[r2SCAN] KHg2 (Imma): lattice parameter along the a axis = 5.197 angstrom, lattice parameter b = 7.949 angstrom, c-axis length = 9.158 angstrom; vs measured: a = 5.16, b = 8.1, c = 8.77 Å (diffraction, on the paper's own axes)
[PBE+D3(BJ)] TaSnSe4 (P2/m): lattice parameter along the a axis = 5.912 angstrom, lattice parameter b = 3.625 angstrom, c-axis length = 6.784 angstrom, calculated density = 7.032 g/cm^3, average nearest-neighbor distance ⟨dNN⟩ = 2.621 angstrom, conventional-cell β = 91.30 degrees